Computed values

In the lab, ZnCu2GeSe4 (I-4) shows a band gap of 1.38 eV (powder, diffuse reflectance). DFT-HSE06 gives kesterite-type ZnCu2GeSe4 a calculated band gap Eg of 1.05 eV. DFT-r2SCAN gives cubic RuAs2 (Fm-3m) a net magnetization of 0.00 μB per atom. DFT-r2SCAN predicts that tetragonal Ni3Zr2As2Te (I-4m2) has a crystal density of 7.07 g cm⁻³, a cohesive energy of 4.92 eV per atom and a DOS at EF of 0.04 per eV per atom. r²SCAN+U gives rhombohedral CrAl3O6 (R3) a crystal density of 4.31 g cm⁻³ and a formation energy ΔEcp relative to the most competing phases of 16 meV per atom. Experimentally, BiPO4 (monoclinic, P21/c) has a formation enthalpy of -1173 kJ/mol. r²SCAN+rVV10 gives tetragonal BiPO4 (I41/amd) a ΔEf of -2.11 eV per atom. In the lab, Ge (Fd-3m) shows a volume of 22.63 Å³/atom (298 K, diffraction). r²SCAN+rVV10 predicts that 4H-Ge (P63/mmc) has an average volume per atom of 22.6 Å³ per atom. r²SCAN+rVV10 gives orthorhombic IrAsTe (Pca21) an average volume per atom of 19.7 Å³ per atom. DFT-HSE06 gives triclinic NbHf2InO8 (P1) a calculated minimum vertical gap between the valence and conduction bands of 4.50 eV.